Crystal	Symmetry	Case	Method	Remark	Calculated lowest direct bandgap [eV]	experiment
zinc-blende GaAs	F-43m	(110) surface, 22.4 Å film	HSE06@PBE	-	1.118	bulk GaAs (F-43m): band gap 1.43 eV (bulk)
ordered Sn0.25Si0.75	#160	(11-20) surface plane, 8.1 Å film, hydrogen-capped	PBEsol	-	1.076	-
WMoS4	Cm	sheet, 1 layer	LDA	-	1.774	bulk Mo0.5W0.5S2 (alloy, P63/mmc): smallest direct gap 1.86 eV (300 K, A exciton transition energy, exciton binding not added)
ZrTiO4	P21/m	(010) surface, 5.8 Å film	HSEsol	-	5.671	bulk ZrTiO4 (alloy, Pbcn): band gap 3.65 eV (diffuse reflectance at room temperature)
PtS2 (platinum disulfide)	#164	-	PBE	doubtful: the gap is so narrow that the bands may be crossed or inverted	0.700	-
Hf3ZrO8	Immm	-	PBEsol	-	3.692	-
BiSbSeTe2	#12	2D sheet, 2 layers	PBE+D3(BJ)	-	0.519	-
Sr2HfSnO6	#87	(100) surface plane, 5.6 Å film	r2SCAN+D3(BJ)	-	3.691	-
HfO2 (hafnium oxide)	-	thin film exposing the (100) face, about 9 Å thick, with Sn for the outermost Hf	LDA	-	0.760	-
Zn3SSe2	#156	(11-20) surface plane, 6.0 Å film	PBEsol	-	2.082	-
ordered Cd0.5Mg0.5O	#166	(10-10) surface plane, 5.4 Å film	PBE	-	0.490	-
Cd2PCl	-	thin film exposing the (11-20) face, about 9 Å thick (on the ordered crystal's own axes), with Sb for the outermost P	HSE06@PBE	-	1.461	-
rock-salt barium telluride	#225	(110) surface plane, 17.5 Å film	PBE	-	1.317	-
reidite (ZrSiO4)	I41/a	(001) surface, 10.6 Å film	HSE06	-	5.770	-
wurtzite aluminum phosphide	-	(10-10) surface plane, 16.7 Å film	LDA	-	1.795	bulk AlP (F-43m): smallest direct gap 3.62 eV
Ge5Si	#44	(010) surface plane, 12.1 Å film, hydrogen-capped	r2SCAN	-	1.210	-